DFT results

Task: estimate the r2SCAN+rVV10 result for P4O8 (space group C2/c).
Answer: calculated minimum direct band gap 4.60 eV

Q: What does hybrid DFT (HSE06) give for CoHPO4·H2O (space group R-3, #148)?
A: The calculated minimum direct band gap is 4.85 eV.

Task: estimate the hybrid DFT (HSE06) result for VN (space group I4_1md, #109).
Answer: calculated minimum direct band gap 0.61 eV, calculated electronic band gap E_g with SOC included 0.34 eV and calculated spin-orbit-corrected direct band-gap energy 0.55 eV
As measured, VN (NaCl type, Fm-3m) has a band gap of 0 eV (a metal, no gap).

Task: estimate the hybrid DFT (HSE06) result for NaAg2MnCl6 (space group P1, #1).
Answer: calculated minimum direct band gap 0.45 eV

Task: estimate the GW (G0W0 from r2SCAN) result for Mg2HfO4 (space group C2/m).
Answer: calculated minimum direct band gap 6.55 eV, Z_VBM 0.79, renormalisation factor Z at the conduction-band minimum 0.85, calculated electronic band gap E_g with SOC included 6.55 eV and calculated spin-orbit-corrected direct band-gap energy 6.55 eV

Task: estimate the hybrid DFT (HSE06) result for NiMoO4 (space group P2_1/c, #14).
Answer: calculated minimum direct band gap 4.52 eV
Experimentally, NiMoO4 (C2/m) has a smallest direct gap of 2.99 eV (single crystal, 295 K, optical absorption).

Task: estimate the hybrid DFT (HSE06) result for KCa2NpBr8 (space group P2/m, #10).
Answer: calculated minimum direct band gap 3.84 eV

Task: estimate the hybrid DFT (HSE06) result for Li2IrCuH6 (space group P-3m1).
Answer: calculated minimum direct band gap 2.91 eV, calculated electronic band gap E_g with SOC included 2.19 eV and calculated spin-orbit-corrected direct band-gap energy 2.94 eV

Task: estimate the hybrid DFT (HSE06) result for Cu3O2(BO3) (space group P2_1/c, #14).
Answer: calculated minimum direct band gap 1.36 eV

Q: What does hybrid DFT (HSE06) give for V3Al (space group Fm-3m, #225)?
A: The calculated minimum direct band gap is 0.89 eV.

Q: What does hybrid DFT (HSE06) give for Rb2Hg3Se4 (space group Ibam, #72)?
A: The calculated minimum direct band gap is 2.20 eV, the calculated electronic band gap E_g with SOC included is 2.08 eV and the calculated spin-orbit-corrected direct band-gap energy is 2.12 eV.

Task: estimate the hybrid DFT (HSE06) result for NaLiCO3 (space group P-62m, #189).
Answer: calculated minimum direct band gap 6.32 eV and calculated electronic band gap E_g with SOC included 6.32 eV